Crystal, Space group, System, Theory, Remark, Result, experimental value
Li2NiW2O8, P-1, -, MACE-MPA-0 (machine-learned potential), -, V/N 11 Å³/atom, volume 10.34 Å³/atom (diffraction)
IrSi, F-43m, at 12 GPa, LDA, -, density of electronic states g(E) within roughly 0.2 eV on either side of the Fermi level 0.334 states/eV per atom; Fermi-surface average of v_F 9.091 10⁵ m/s, -
SiGeO4, Cmmm, -1.5% uniaxial strain along [001], PBE, -, cell length a 6.162 angstrom; cell parameter along the b axis 6.230 angstrom; unit cell dimension c 2.759 angstrom; density 5.165 g/cm³; mean NN distance 1.818 angstrom; shortest O–neighbor distance in the first coordination shell 1.794 angstrom, -
LiAsF6, R-3, -3% uniaxial strain along [11-20], PBEsol, -, min. optical phonon freq. at Γ (imag. as negative) 92.03 cm⁻¹; average electronic part of the relative permittivity 2.087; n_∞ (orientational average) 1.445, -
Zr2As3PS12, Pm, +1.5% shear strain between [001] and [010], r2SCAN+D3(BJ), -, total energy per atom referenced to zero strain 0.173 meV/atom; σ_shear 0.144 GPa, -
MoSeTe, R3m, -, r2SCAN+rVV10, doubtful: it includes the strain energy of another functional's geometry, heat of formation -0.5 eV atom⁻¹, -
PVO4, Cmmm, -, PBEsol, -, net spin moment 0.0 Bohr magnetons per atom, -
RuCoNi, Cm, +2.4% biaxial strain in the (100) plane, revTPSS, -, V/N 12 Å³/atom, -
Co5Ni2Cu, P3m1, -, LDA (VWN), -, density of electronic states g(E) within roughly 0.2 eV on either side of the Fermi level 0.971 states/eV per atom; spin polarization ratio near the Fermi energy -64.81 %; largest atomic spin magnetic moment 1.673 μB, -
MgSn3, Cmmm, -, SevenNet-0 (machine-learned potential), -, heat of formation 0.0 eV atom⁻¹, -
Hf2TiO6, Immm, -, PBEsol, -, V/N 10 Å³/atom, -
CsRbMnHgF6, P4/nmm, -, LDA+U, -, harmonic mean of the directional hole effective masses 0.529 m_e; largest atomic spin magnetic moment 3.020 μB, -